DFT results

Compound & Symmetry & Case & Functional & Remark & Result & lab value \\
\hline
Co$_{6}$Fe$_{3}$WV$_{2}$ & #160 & - & PBE & - & unit cell dimension a 5.046 Å; lattice parameter c 18.64 Å & - \\
AlGa$_{2}$ScN$_{4}$ & #25 & - & HSE06 & - & unit cell dimension a 3.221 Å; b 6.534 Å; lattice parameter c 4.503 Å; D$_{calc}$ 4.686 g cm⁻³; average nearest-neighbor distance 1.937 Å & - \\
SnTi$_{2}$PbO$_{6}$ & #225 & - & HSE06 & - & unit cell dimension a 7.828 Å; D$_{calc}$ 7.168 g cm⁻³; average nearest-neighbor distance 2.119 Å; minimum distance from O to its nearest neighbors 1.957 Å; longest O bond length in the first coordination shell 1.957 Å & - \\
Co$_{3}$Pu & #166 & +1.5% biaxial strain in the (0001) plane & PBEsol & doubtful & unit cell dimension a 4.881 Å; lattice parameter c 23.66 Å; D$_{calc}$ 12.88 g cm⁻³; average nearest-neighbor distance 2.505 Å; minimum distance from Pu to its nearest neighbors 2.805 Å; longest Pu bond length in the first coordination shell 3.325 Å & unstrained Co3Pu (PuNi3 type, R-3m): a = 5.003, c = 24.42 Å \\
W$_{3}$TiHf$_{2}$C$_{2}$ & #156 & +0.75% biaxial strain in the (0001) plane & r2SCAN & - & unit cell dimension a 3.072 Å; lattice parameter c 14.71 Å; D$_{calc}$ 13.54 g cm⁻³; average nearest-neighbor distance 2.361 Å; minimum distance from W to its nearest neighbors 2.130 Å; longest W bond length in the first coordination shell 2.143 Å & - \\
VCuGa2 & P4/mmm & - & PBEsol & - & unit cell dimension a 3.832 Å; lattice parameter c 3.592 Å; D$_{calc}$ 7.994 g cm⁻³; average nearest-neighbor distance 2.626 Å & - \\
Ag$_{3}$AsSe$_{3}$ & #161 & +1.5% biaxial strain in the (0001) plane & r2SCAN & - & unit cell dimension a 11.54 Å; lattice parameter c 8.754 Å; D$_{calc}$ 6.270 g cm⁻³; average nearest-neighbor distance 2.494 Å; minimum distance from Ag to its nearest neighbors 2.571 Å; longest Ag bond length in the first coordination shell 2.837 Å & unstrained Ag3AsSe3 (R3c): a = 11.299, c = 8.759 Å (diffraction) \\
ordered Hg$_{0.2}$Zn$_{0.8}$Te & #160 & +1% uniaxial strain along [0001] & r2SCAN & - & unit cell dimension a 4.371 Å; lattice parameter c 54.43 Å; D$_{calc}$ 6.084 g cm⁻³; average nearest-neighbor distance 2.673 Å; minimum distance from Te to its nearest neighbors 2.649 Å; longest Te bond length in the first coordination shell 2.816 Å & - \\